Simulation summary

At the rVV10 level, Cr$_2$OSeBr$_2$ (Pmmn) (at 1 GPa) shows a largest spin moment on one atom of 2.847 μB.
According to HSE06, MoV$_2$O$_6$ (P$\bar{3}$1m) (+3.6% biaxial strain parallel to (0001)) has a largest spin moment on one atom of 1.708 μB.
At the HSE06+D3(BJ) level, VHf$_2$SSe$_5$ (P3m1) shows a largest spin moment on one atom of 1.368 μB.
According to PBEsol, MnAg$_2$MgO$_4$ (P2/m) (-2.25% biaxial strain in (001), no Poisson relaxation) has a largest spin moment on one atom of 2.483 μB, an energy relative to the unstrained cell of 11.43 meV/atom and a mean in-plane stress, positive in tension of -7.385 GPa.
According to PBE, Ni$_3$Mn$_2$Y (P6/mmm) has a largest spin moment on one atom of 3.340 μB.
At the MS-B86bl level, MnLiCs$_2$H$_6$ (P$\bar{3}$m1) shows a largest spin moment on one atom of 2.022 μB.
At the EV93 level, Ta2VO6 (P42/mnm) (+3% biaxial strain in the (001) plane) (remark: not the ground state) shows a largest spin moment on one atom of 2.445 μB and a median energy of the optical transitions of 4.247 eV.
At the r2SCAN level, copper metasilicate (R3c) shows a largest spin moment on one atom of 0.635 μB.
According to HSE06, CrCsTe$_2$ (R3m) (+1% biaxial strain in (0001), no Poisson relaxation) has a largest spin moment on one atom of 3.379 μB.
At the HSE06 level, BaMn2F6 (P-31m) shows a largest spin moment on one atom of 4.646 μB.
Experimentally, unstrained NiWO4 (P2/c) has an ordered moment of 2.25 μB (single crystal, for Ni, single-crystal neutron diffraction). According to PBEsol+SOC, nickel tungstate (P2/c) (uniaxial [010] strain of +4.5%) has a largest spin moment on one atom of 1.547 μB and a largest orbital moment on one atom, in size of 0.162 μB.
According to r2SCAN+rVV10, InVSbF$_6$ (P3) (parallel spins) has a largest spin moment on one atom of 2.659 μB.
At the Hartree-Fock level, GaCoLuO$_4$ (Cm) (at 6 GPa) shows a largest spin moment on one atom of 2.784 μB.
At the HSE06 level, cesium hexafluororhenate(IV) (P$\bar{3}$m1) shows a largest spin moment on one atom of 1.554 μB.
According to r2SCAN, FeCd$_3$Ge$_2$O$_8$ (Pmc2$_1$) has a largest spin moment on one atom of 3.730 μB.
At the GAM level, Ba2SrIrO6 (Fm-3m) shows a largest spin moment on one atom of 1.557 μB.